Computed values

PtRuNi2Si4 (platinum ruthenium nickel silicide) in #6, +1.6% (001) biaxial strain, out-of-plane dimension fixed by PBE → calculated band-gap energy 0.0 eV
SnWS4 (tin tungsten sulfide) in #187 by HSE06 (remark: doubtful: the step to a band edge, which was taken from another method's bands, may not hold here) → calculated band-gap energy 0.3 eV
CoNi3Ge4 (cobalt nickel germanide) in #6, under uniaxial strain of -2% in the [001] direction by LDA → calculated band-gap energy 0.0 eV
Co2InAs (cobalt indium arsenide) in #4 by BLYP → calculated band-gap energy 0.0 eV
Hf2ZrTi2N5 (hafnium zirconium titanium nitride) in #139, -0.75% biaxial strain parallel to (001) by LDA → calculated band-gap energy 0.0 eV
double perovskite Ca2TiSiO6, under uniaxial strain of +2.4% in the [001] direction by LDA → calculated band-gap energy 2.3 eV
GeBi4Te7 in P-3m1, +1.5% biaxial strain in the (0001) plane by LDA → calculated band-gap energy 0.3 eV; vs experiment: unstrained GeBi4Te7 (P-3m1): band gap = 0.21 eV (electrical resistivity)
Cu4In3GaO8 (copper indium gallium oxide) in #12 by LDA → calculated band-gap energy 0.3 eV
hcp elemental magnesium, hcp (A3) input geometry by TPSS → calculated band-gap energy 0.0 eV; vs experiment: band gap = 0 eV (a metal, no gap)
beta-TaNO in P21/c, -1.2% uniaxial strain along [001] by HSE06@PBE → calculated band-gap energy 3.3 eV; vs experiment: unstrained TaNO (P21/c): band gap = 2.5 eV (approximate value)
Ga4PBi2Sb in I-42m, +4.5% uniaxial strain along [001] by HSE03 → calculated band-gap energy 0.0 eV
ordered Hf0.4Zr0.6O2 in #12 by PBE0@PBE → calculated band-gap energy 6.2 eV
IrMn in P4/mmm, -1.5% uniaxial strain along [110] by LAK → calculated band-gap energy 0.0 eV
Ge2SbAlS5, sheet, -0.8% biaxial strain in its plane by HSE06 → calculated band-gap energy 0.7 eV
WSSe in #164 by GW (G₀W₀@PBE) (remark: doubtful) → calculated band-gap energy 1.2 eV; vs experiment: WSSe (P3m1): optical gap = 1.84 eV (film, 1 layer, photoluminescence band centre)
Ta2CrC3 (tantalum chromium carbide) in #12, lattice parameters set to Ta2WC3 values by PBE → calculated band-gap energy 0.0 eV